First-principles data

Within DFT-PBE, cubic perovskite PbBaO3 is found to have a volume per atom of 16.5 A^3/atom. In experiments on PbBaO3 (C2/m), the volume is 15.47 Å³/atom (diffraction).
BaRaTe4 in I422, no. 97 was studied in the RPA on the volume (on PBEsol's orbitals), where its RPA equilibrium volume equals 39.79 A^3/atom.
LaTlO2 in R-3m, no. 166 was studied in DD-r²SCANH with spin-orbit coupling, where its E_g^dir − E_g (DD-r2SCANH) equals 0.00 eV.
AuHg2Se2F in C2, no. 5 was studied in r²SCAN+D4, where its mass per unit volume equals 8.56 g/cm3.
Within DFT (LDA), TlAlF4 in C2/c is found to have a mass per unit volume of 6.66 g/cm3. As measured, TlAlF4 (tetragonal, P4/mmm) has a density of 6.09 g/cm³.
FeOCl in Pmmn, no. 59 was studied in r²SCAN+rVV10, where its exfoliation energy (E_exf) equals 15.0 meV/Å².
Mn2CaAs2 in P-3m1, no. 164 was studied in r²SCAN+rVV10, where its highest magnetic moment on any atom equals 4.02 μ_B, its net magnetization equals 0.00 T and its energy change from FM to the most stable non-FM ordering equals -342 meV per magnetic atom.
MnGdBaAsTe2 in Cmcm, no. 63 was studied in DFT-r2SCAN, where its bulk modulus B_0 equals 41 GPa.
Ti2YC2 in P-3m1, no. 164 was studied in DFT-r2SCAN, where its volume per atom equals 14.5 A^3/atom.
V2OCl6 in C2/m, no. 12 (double counting: following, kelvin: 600) was studied in PBEsol+DMFT at 600 K, where its magnetic-ion share of the DOS at whichever edge of that gap has the smaller share equals 81 %.
Within DFT-r2SCAN, V3S4 in P6_3/m, no. 176 (ISPIN = 1) is found to have a volume per atom of 16.5 A^3/atom. When V3S4 (P63/m) is measured, the volume is 16.99 Å³/atom (295 K, diffraction).
PbI2 in P3m1, no. 156 was studied in DFT-PBE, where its net magnetization equals 0.00 Bohr magnetons per atom.